DFT results

* ordered GaSb₀.₅As₀.₅ in P3m1: PET-OMAD-S (machine-learned potential) volume per atom 25.6 A^3/atom
* ordered PbZr₀.₅Ti₀.₅O₃ in R3m, biaxially strained by -1.6% in the (0001) plane: DFT-PBEsol volume per atom 13.1 A^3/atom
* CuCd₂ZnO₄ in P3m1: PET-OMat-S (machine-learned potential) volume per atom 14.4 A^3/atom
* Hf₂ZrNbN₄ in Cmmm, uniaxial [001] strain of -3%: DFT-PBEsol volume per atom 11.1 A^3/atom
* ZrTi₂MoN₄ in P4/mmm: MACE-MPA-0 (machine-learned potential) volume per atom 10.6 A^3/atom
* ordered Si₀.₅Ge₀.₅ in Pmm2, biaxially strained by +1.5% in the (001) plane: PET-MAD-S 1.6 (machine-learned potential) volume per atom 21.8 A^3/atom
* α-Sn in Fd-3m: WC volume per atom 35.5 A^3/atom; vs measured: volume 34.19 Å³/atom (diffraction)
* Li₈PtO₆ in R-3, under 10 GPa: DFT-r2SCAN volume per atom 7.8 A^3/atom
* WC-type NbN in P-6m2: rev-vdW-DF2 volume per atom 11.0 A^3/atom; vs measured: volume 10.44 Å³/atom (diffraction)
* ordered W₀.₅Mo₀.₅Se₂ in P-6m2: vdW-DF-cx volume per atom 20.7 A^3/atom
* MnCo3 in P4/mmm: revPBE volume per atom 11.9 A^3/atom
* Sr2TiRuO6 in P4/mmm: SevenNet-0 (machine-learned potential) volume per atom 12.4 A^3/atom
* GaInAsSb in R3m, at 1 GPa: DFT (LDA) volume per atom 27.5 A^3/atom
* TaMoSe₄ in P-6m2, uniaxial [11-20] strain of +0.8%: rev-vdW-DF2 volume per atom 21.4 A^3/atom
* Cs2Pb2Cl3Br3 in P4mm, at 1 GPa: PET-MAD-S 1.6 (machine-learned potential) volume per atom 37.7 A^3/atom
* BaAg₂ZrTe₄ in Cmm2, under 1 GPa: DFT-PBE volume per atom 34.1 A^3/atom
* Na₂SeO₃ in P321, biaxially strained by +2.25% in the (0001) plane: PET-OMat-S (machine-learned potential) volume per atom 15.5 A^3/atom; vs measured: unstrained Na2SeO3 (P21/c): volume 14.03 Å³/atom (293 K, diffraction)
* InI in F-43m: DFT-r2SCAN volume per atom 60.2 A^3/atom; vs measured: InI (Cmcm): volume 37.20 Å³/atom (diffraction)
* HfWO₅ in Pmm2: SevenNet-0 (machine-learned potential) volume per atom 14.5 A^3/atom
* zinc blende AlP, biaxially strained by +1.2% in the (110) plane: PET-MAD-S 1.6 (machine-learned potential) volume per atom 20.9 A^3/atom
* In2GaAsSb2 in Pm: DFT-r2SCAN volume per atom 30.8 A^3/atom
* RbNiP₃O₉ in P-6c2: PBE+U volume per atom 14.1 A^3/atom
* HfW₃C₂N₂ in Pmm2: DFT-PBEsol volume per atom 10.6 A^3/atom
* Co3Al5 in Pm, +2% biaxial strain in the (001) plane: DFT-PBEsol volume per atom 12.9 A^3/atom
* ordered Ge₀.₆₂₅Sn₀.₃₇₅ in P3m1: DFT-PBE volume per atom 28.4 A^3/atom
* ordered TiGa₀.₅Al₀.₅ in Cmmm: PET-OMat-S (machine-learned potential) volume per atom 16.0 A^3/atom
* HfNbC₂ in P4/mmm: vdW-DF volume per atom 12.2 A^3/atom
* Hf₃Zr₂C₂N₃ in R3m, biaxially strained by +0.8% in the (0001) plane: PET-OMAD-S (machine-learned potential) volume per atom 12.0 A^3/atom
* Mn₄N in Pm-3m: SevenNet-l3i5 (machine-learned potential) volume per atom 10.5 A^3/atom; vs measured: volume 11.57 Å³/atom (diffraction)
* PtGe₂ in Pnnm: DFT-PBE volume per atom 18.2 A^3/atom; vs measured: volume 17.39 Å³/atom (diffraction)
* beta-NbRu: DFT-r2SCAN volume per atom 15.9 A^3/atom; vs measured: volume 16.14 Å³/atom (diffraction)
* CoSO₄ in Cmcm, under 1.5 GPa: DFT-r2SCAN volume per atom 10.9 A^3/atom; vs measured: CoSO4 (Pnma) at ambient pressure: volume 11.45 Å³/atom (diffraction)